First-principles data

| crystal | space group | system | method | remark | result | expt. |
|---|---|---|---|---|---|---|
| Al4PAs3 | Pmm2 | - | DFT-PBE | without LO-TO splitting | highest Γ-point phonon frequency 403 cm^-1 | - |
| Ta$_{4}$WN$_{5}$ | P$\bar{6}$m2 | uniaxial [0001] strain of +2% | PET-OMat-S (machine-learned potential) | - | atomic volume 11.0 A^3/atom | - |
| InS | P63mc | - | r2SCAN+D3(BJ)-ATM | without LO-TO splitting | highest Γ-point phonon frequency 295 cm^-1 | InS (Pnnm): highest zone-centre phonon = 317.6 cm⁻¹ (single crystal, 300 K, Raman scattering) |
| tin triphosphide (SnP$_{3}$) | R$\bar{3}$m | - | DFT-PBE | - | atomic volume 21.6 A^3/atom | volume = 20.65 Å³/atom (diffraction) |
| MnCoP | Pnma | -1.5% isotropic strain within the (100) plane | DFT-PBEsol | - | cell parameter a 5.857 angstrom; cell length b 3.361 angstrom; c-axis length 6.493 angstrom; ρ 7.526 g/cm3; nearest-neighbor distance averaged over all atoms 2.210 angstrom; shortest P–X distance (X in the first shell) 2.133 angstrom | MnCoP (Pnma): a = 5.96, b = 3.49, c = 6.717 Å (diffraction, on the paper's own axes) |
| Au | I4/mmm | - | DFT-PBEsol | - | atomic volume 17.1 A^3/atom | Au (Fm-3m): volume = 16.96 Å³/atom (diffraction) |
| ordered Mg$_{0.25}$Zn$_{0.75}$O | P3m1 | ε$_{biax}$ = +1% in the (0001) plane, all other strains zero | PET-OMat-S (machine-learned potential) | - | elastic strain energy 2.159 meV/atom; half-trace of the in-plane stress tensor (compression negative) 2.791 GPa | - |
| TiYTa2O8 | C2 | - | HSE03 | - | largest on-site spin moment 0.772 Bohr magnetons | - |